DFT results

WMoTeSe3 in P3m1 | r2SCAN+rVV10 | bulk modulus divided by modulus of rigidity: 1.38 | speed of longitudinal sound waves: 3.42 km/s | vt: 2.08 km/s | average sound speed v_avg: 2.30 km/s | Debye temperature: 245 K | κph,min: 0.54 W/(m K)
YbBi2 in Cmcm | r2SCAN+rVV10 (remark: metallic, and in good metals electrons carry most of the heat) | bulk modulus divided by modulus of rigidity: 2.32 | speed of longitudinal sound waves: 2.63 km/s | vt: 1.37 km/s | average sound speed v_avg: 1.54 km/s | Debye temperature: 148 K | κph,min: 0.31 W/(m K); vs lab value: Debye temperature 148 K (calorimetric, T^3 term of low-temperature heat capacity)
Sc4Co3Ag in P4/mmm | r2SCAN (remark: metallic, and in good metals electrons carry most of the heat) | bulk modulus divided by modulus of rigidity: 1.72 | speed of longitudinal sound waves: 5.38 km/s | vt: 3.08 km/s | average sound speed v_avg: 3.42 km/s | Debye temperature: 398 K | κph,min: 0.98 W/(m K)
C4H2KN5O6 in P21/c | r2SCAN+rVV10 | bulk modulus divided by modulus of rigidity: 2.35 | speed of longitudinal sound waves: 4.08 km/s | vt: 2.12 km/s | average sound speed v_avg: 2.38 km/s | Debye temperature: 317 K | κph,min: 0.93 W/(m K)
γ-MnO(OH) in P21/c | r2SCAN+U | bulk modulus divided by modulus of rigidity: 1.54 | speed of longitudinal sound waves: 6.88 km/s | vt: 4.06 km/s | average sound speed v_avg: 4.50 km/s | Debye temperature: 655 K | κph,min: 2.0 W/(m K)
copper indium sulfide in R3m | r2SCAN | bulk modulus divided by modulus of rigidity: 2.95 | speed of longitudinal sound waves: 4.55 km/s | vt: 2.20 km/s | average sound speed v_avg: 2.47 km/s | Debye temperature: 265 K | κph,min: 0.65 W/(m K); vs lab value: CuInS2 (chalcopyrite, I-42d): Debye temperature 273 K (low-temperature limit, T to 0 K)
Mg3PdPt12 in P4/mmm | r2SCAN (remark: metallic, and in good metals electrons carry most of the heat) | bulk modulus divided by modulus of rigidity: 2.56 | speed of longitudinal sound waves: 4.37 km/s | vt: 2.22 km/s | average sound speed v_avg: 2.49 km/s | Debye temperature: 299 K | κph,min: 0.80 W/(m K)
Ba2Zn3As2O2 in I4/mmm | r2SCAN | bulk modulus divided by modulus of rigidity: 1.60 | speed of longitudinal sound waves: 4.51 km/s | vt: 2.63 km/s | average sound speed v_avg: 2.92 km/s | Debye temperature: 325 K | κph,min: 0.76 W/(m K)
vanadium(V) oxide in C2/m | r2SCAN | bulk modulus divided by modulus of rigidity: 1.84 | speed of longitudinal sound waves: 5.70 km/s | vt: 3.20 km/s | average sound speed v_avg: 3.56 km/s | Debye temperature: 453 K | κph,min: 1.2 W/(m K)
YMgGa3 in Cmcm | r2SCAN (remark: metallic, and in good metals electrons carry most of the heat) | bulk modulus divided by modulus of rigidity: 1.54 | speed of longitudinal sound waves: 5.00 km/s | vt: 2.95 km/s | average sound speed v_avg: 3.27 km/s | Debye temperature: 355 K | κph,min: 0.81 W/(m K)
La2Au4SnBi in P-3m1 | r2SCAN (remark: metallic, and in good metals electrons carry most of the heat) | bulk modulus divided by modulus of rigidity: 3.68 | speed of longitudinal sound waves: 3.08 km/s | vt: 1.37 km/s | average sound speed v_avg: 1.55 km/s | Debye temperature: 158 K | κph,min: 0.38 W/(m K)
Mg5MnPt6 in Immm | r2SCAN (remark: metallic, and in good metals electrons carry most of the heat) | bulk modulus divided by modulus of rigidity: 2.14 | speed of longitudinal sound waves: 4.38 km/s | vt: 2.35 km/s | average sound speed v_avg: 2.62 km/s | Debye temperature: 314 K | κph,min: 0.82 W/(m K)
La2Rh4SnGe3 in P-4m2 | r2SCAN (remark: metallic, and in good metals electrons carry most of the heat) | bulk modulus divided by modulus of rigidity: 2.93 | speed of longitudinal sound waves: 4.73 km/s | vt: 2.29 km/s | average sound speed v_avg: 2.57 km/s | Debye temperature: 286 K | κph,min: 0.72 W/(m K)
Pd2HfGa in P63/mmc | r2SCAN (remark: metallic, and in good metals electrons carry most of the heat) | bulk modulus divided by modulus of rigidity: 2.94 | speed of longitudinal sound waves: 4.63 km/s | vt: 2.24 km/s | average sound speed v_avg: 2.51 km/s | Debye temperature: 292 K | κph,min: 0.77 W/(m K)
MgPd2Ga2 in P4/mbm | r2SCAN (remark: metallic, and in good metals electrons carry most of the heat) | bulk modulus divided by modulus of rigidity: 2.65 | speed of longitudinal sound waves: 4.88 km/s | vt: 2.45 km/s | average sound speed v_avg: 2.74 km/s | Debye temperature: 325 K | κph,min: 0.86 W/(m K)
Ba3MnSn2O9 in P-3m1 | r2SCAN+U | bulk modulus divided by modulus of rigidity: 1.50 | speed of longitudinal sound waves: 6.55 km/s | vt: 3.89 km/s | average sound speed v_avg: 4.31 km/s | Debye temperature: 541 K | κph,min: 1.4 W/(m K)